{"formula": "triclinic La4O4Se3", "sg": "P-1, No. 2", "xc": "G0W0 with spin-orbit coupling", "theoretical electronic band gap [eV]": 1.87, "experiment": "La4O4Se3 (Amm2): optical gap 1.9 eV (roughly, at an unstated temperature, by diffuse reflectance)"}
{"formula": "tetragonal HfLiKF6", "sg": "P4/nmm, No. 129", "xc": "r²SCAN", "V/N [Å^3/atom]": 14.9}
{"formula": "cubic SnTc2Zr", "sg": "Fm-3m, No. 225", "xc": "r²SCAN", "theoretical electronic band gap [eV]": 0.00}
{"formula": "cubic Al2Cs2S3I2", "sg": "P-43m, No. 215", "xc": "GGA-PBE", "V/N [Å^3/atom]": 45.1}
{"formula": "triclinic Tl2Cs3Cl5", "sg": "P-1, No. 2", "xc": "r2SCAN+rVV10", "magnetic moment per atom [μB per atom]": 0.00}
{"formula": "tetragonal Al2Ca3O6", "sg": "I4/mmm, No. 139", "xc": "AFQMC on cohesion (against r2SCAN)", "auxiliary-field quantum Monte Carlo correction to the cohesive energy [eV atom⁻¹]": -0.13}
{"formula": "tetragonal CoGeS3", "sg": "P4_2/mcm, No. 132", "xc": "r²SCAN", "density ρ [g/cc]": 3.51, "signed distance to the hull of all other phases (positive above) [meV atom⁻¹]": 36, "cohesion energy [eV atom⁻¹]": 3.92}
{"formula": "CuMn2F6", "sg": "C2/m", "xc": "r2SCAN+U", "largest atom-resolved magnetic moment [μB]": 4.18, "net magnetization [T]": 0.96, "energy by which FM order is favored over the best competing order [meV per magnetic atom]": -64.7}